formula & symmetry & case & functional & remark & result & measured \\
\hline
Ag4FCl3 & P4/mmm & -1% biaxial strain parallel to (110) & SevenNet-0 (machine-learned potential) & - & strain energy Es 0.236 meV atom⁻¹; average in-plane stress (tensile positive) -0.188 GPa & - \\
KAgBr3 & R3c & - & revPBE+D3(BJ) & doubtful: it includes the strain energy of another functional's geometry & E_f -1.06 eV per atom & - \\
TaWMo2P4 & Pmm2 & - & r²SCAN & - & lattice parameter a 3.211 angstrom; b-axis length 3.253 angstrom; unit-cell edge length c 11.32 angstrom; D_calc 9.555 g/cc; average nearest-neighbor distance ⟨dNN⟩ 2.467 angstrom; min. Mo–1NN distance 2.454 angstrom & - \\
SnGeO4 & Pmn21 & -1% uniaxial deformation along [100] & mBJ & - & conduction-band effective mass 0.28 m0 & - \\
tellurium (Te) & P3121 & - & RPBE & - & C33 52.03 GPa; C44 25.02 GPa; ν (Hill average) 0.256; isotropic aggregate VP 2.513 km s⁻¹; transverse elastic wave velocity in the polycrystal 1.439 km s⁻¹; Debye temperature from elastic constants 140.9 K & C33 = 71.7 GPa (single crystal), C44 = 30.9 GPa (at room temperature, on a single crystal), Poisson's ratio = 0.33 (hexagonal), longitudinal speed of sound = 2610 m/s (hexagonal, 293 K), transverse speed of sound = 1.41 km/s (polycrystal, 98% dense, ultrasonic pulse-echo), Debye temperature = 153 K (low temperature limit) \\
WSb2 & C2/m & - & rSCAN & - & near-Fermi-level density of states (DOS, window half-width ≈ 0.4 eV) 0.415 states/eV per atom & - \\
GeSnSi4N8 & P1 & +1.2% uniaxial deformation along [100] & GFN1-xTB (tight binding) & doubtful & direction-averaged hole mass mh (harmonic mean) 3.392 m0 & - \\
Sn3Pb6Si & R3m & - & PET-OMAD-S (machine-learned potential) & - & bulk modulus B0 35 GPa & - \\
GeSc2S4 & I-4m2 & - & PBE & - & direction-averaged hole mass mh (harmonic mean) 0.228 m0 & - \\
LiBiCr4O8 & I-4m2 & - & PW91 & - & maximum atom-resolved spin moment 2.729 μB & - \\
MgPb2TeO6 & Fm-3m & - & PBEsol & without LO-TO splitting & highest phonon wavenumber at q = 0 (without LO–TO splitting) 754 1/cm & highest zone-centre phonon = 761 cm⁻¹ (powder, Raman) \\
Ge2ZrHfO6 & Pmm2 & - & PBEsol & - & lattice parameter a 3.992 angstrom; b-axis length 7.986 angstrom; unit-cell edge length c 4.291 angstrom; D_calc 6.203 g/cc; average nearest-neighbor distance ⟨dNN⟩ 2.045 angstrom & - \\
CdZnAl4O8 & F-43m & +1.5% uniaxial strain along [110] & LDA & - & conduction-band effective mass 0.31 m0 & - \\
Co2GeSi & P21 & (100) in-plane biaxial strain of -2.4%, no out-of-plane cell relaxation & PBEsol & - & calculated Eg 0.00 eV & - \\
MgGa2GeN4 & I-4 & +0.75% biaxial strain parallel to (001) & PBE & - & cell volume per atom 12.2 Å³ per atom & - \\
YSi2NbO8 & I-4m2 & - & PBEsol & - & direction-averaged hole mass mh (harmonic mean) 2.425 m0 & - \\